First-principles data

Ni2AlO4 [I41/amd], Co substituting for Ni, 1 in 8
functional: GGA-PBE
remark: not the ground state; doubtful
mean density of states in a window of roughly ±0.4 eV centred on E_F: 0.422 states/eV per atom
degree of spin polarisation around E_F: 13.06 %

ordered InSb₀.₇₅P₀.₂₅ [P4̄3m, #215]
functional: GGA-PBEsol
average volume per atom: 32 Å³ per atom

PtPdGeSi [Pmn21], (100) surface, 7.2 Å film
functional: r²SCAN
mean density of states in a window of roughly ±0.2 eV centred on E_F: 0.371 states/eV per atom

ordered In₀.₅Ga₀.₅Se₀.₅S₀.₅ [P3m1, #156]
functional: PET-OMat-S+D3(BJ) (machine-learned potential)
ΔE_f: -0.6 eV atom⁻¹

TiSnSe₄ [P3̄m1, #164], point defect V_{Sn}×, 24-atom cell
functional: rev-vdW-DF2
mean density of states in a window of roughly ±0.4 eV centred on E_F: 0.604 states/eV per atom

Ti₅C₂N₃ [Immm, #71]
functional: MACE-MPA-0 (machine-learned potential)
Hill-averaged shear modulus G_H: 200.8 GPa
polycrystalline Young's modulus (Hill): 486.3 GPa
measured: Ti5C2N3 (alloy, Fm-3m): Young's modulus = 459 GPa (298 K, sound velocity); TiC0.40N0.60 (rocksalt (B1), Fm-3m): shear modulus = 200 GPa (ceramic, 300 K, surface Brillouin scattering)

WMoB [P3m1, #156]
functional: r²SCAN
mean density of states in a window of roughly ±0.4 eV centred on E_F: 0.376 states/eV per atom

ordered Sc₀.₄In₀.₄Al₀.₂N [Imm2, #44], (010) face, 9.2 Å film
functional: GGA-PBE
specific surface energy: 0.8 J/m2

ordered In₀.₂₅Ga₀.₂₅Al₀.₅N [I4̄, #82], (100) face, 9.2 Å film
functional: GGA-PBE
VBM depth below vacuum: 4.8 eV

Na₃In [I4/mmm, #139]
functional: DFT-LDA
theoretical VBM–CBM gap: 0.0 eV

ordered In₀.₇₅Ga₀.₂₅Se [P2₁/m, #11], 2D form, 1 layer
functional: HSE06@PBE
theoretical VBM–CBM gap: 2.3 eV

YSc2AlN4 [Cm], (010) surface, 6.3 Å film
functional: revPBE
VBM depth below vacuum: 3.2 eV

stishovite (silicon dioxide), (100) face, 6.3 Å film
functional: GGA-PBEsol
mean nearest-neighbour (NN) spacing: 1.728 Å
geometric slab thickness excluding atomic radii: 5.979 Å
shortest interatomic distance d_min: 1.692 Å

PtPdSi₂ [Pmn2₁, #31], (100) face, 5.3 Å film
functional: GGA-PBE
remark: doubtful: it includes the strain energy of another functional's geometry
specific surface energy: 1.5 J/m2

Al₂O₃ (aluminum oxide) [R3̄, #148], point defect V_{Al}× (site 3 of 3), 40-atom cell, O-rich
functional: GGA-PBE
remark: doubtful: it includes the strain energy of another functional's geometry
formation enthalpy: 3.4 eV

AlB2-type HfB2 [P6/mmm], C substituting for B, 1 in 16
functional: rSCAN
remark: doubtful: it includes the strain energy of another functional's geometry
substitution energy: 2.2 eV

InAl2N3 [P3m1]
functional: GGA-PBE
lattice parameter a: 3.254 Å
lattice parameter c: 8.079 Å
calculated density: 4.726 g/cc
mean nearest-neighbour (NN) spacing: 1.935 Å
shortest interatomic distance d_min: 1.871 Å

ordered MoSSe₀.₅Te₀.₅ [P3m1, #156], point defect Br_{Se}, 1 in 4
functional: MACE-MPA-0+D3(BJ) (machine-learned potential)
substitution energy: 0.6 eV

CdCuF4 [I4/mcm]
functional: PBEsol+U
average volume per atom: 12 Å³ per atom
measured: volume = 12.21 Å³/atom (293 K, diffraction)

Na₄MgTe₂Cl₂ [I4/mmm, #139]
functional: r²SCAN
theoretical smallest valence-to-conduction band gap at the same k-point: 2.017 eV

Pb2SnSe3 [P-3m1]
functional: GGA-PBEsol
lattice parameter a: 4.260 Å
lattice parameter c: 10.47 Å

In₂Ga₄PAs₅ [Pm, #6], point defect Ti_{In} (next to 2 As and 2 P), 1 in 4
functional: GGA-PBE
remark: doubtful
substitution energy: 0.1 eV

SbVSe₄ [P6̄m2, #187], point defect Sn_{V}, under +2% of biaxial strain in the (0001) plane (on the ordered crystal's own axes), 1 in 4
functional: rev-vdW-DF2
mean density of states in a window of roughly ±0.4 eV centred on E_F: 0.601 states/eV per atom
degree of spin polarisation around E_F: 7.56 %
largest local spin magnetic moment μ_spin: 1.111 μB

In2GaAl2As5 [Cm]
functional: MACE-MPA-0+D3(BJ) (machine-learned potential)
incompressibility: 70 GPa

Li₃FeF₆ (lithium hexafluoroferrate(III)) [P3̄1m, #162], point defect V_{F}×, 30-atom cell, from the pure elements
functional: vdW-DF-C09
formation enthalpy: 3.8 eV

Ca₂TiSnO₆ [P4/mmm, #123]
functional: vdW-DF-C09
remark: doubtful
hole eff. mass (directional harmonic avg.): 1.141 m0

In2SeS [P-3m1], sheet, 2 layers
functional: PBEsol+D3
VBM depth below vacuum: 5.8 eV

L12 FePd₃ [Pm3̄m, #221]
functional: r²SCAN
mean density of states in a window of roughly ±0.2 eV centred on E_F: 0.625 states/eV per atom
average band velocity magnitude at E_F: 3.837 10⁵ m/s
degree of spin polarisation around E_F: -48.92 %
largest local spin magnetic moment μ_spin: 3.520 μB
measured: ordered moment = 3.1 μB (ordered, for Fe)

Be2CdZnTeSe3 [Cm]
functional: GGA-PBEsol
hole eff. mass (directional harmonic avg.): 0.285 m0
Hill-averaged shear modulus G_H: 31.05 GPa
polycrystalline Young's modulus (Hill): 79.96 GPa
max. Γ phonon freq. (computed cell): 507.1 cm⁻¹
alloy formation enthalpy from the Cm parent compounds Be₂CdZnTe₄ and Be₂CdZnSe₄: 1.405 meV/atom

CdI₂ (cadmium(II) iodide), 2D form
functional: GGA-PBE
electron affinity χ: 3.9 eV

Hf₃ZrNi₇Ge₆ [R3̄m, #166]
functional: GGA-PBEsol
remark: doubtful: it includes the strain energy of another functional's geometry
alloy formation enthalpy from the Im3̄m parent compounds Hf₄Ni₇Ge₆ and Zr₄Ni₇Ge₆: -0.812 meV/atom

FePt (iron platinum) [R3̄m, #166]
functional: GGA-PBEsol
average volume per atom: 14 Å³ per atom
measured: FePt (P4/mmm): volume = 13.70 Å³/atom (diffraction)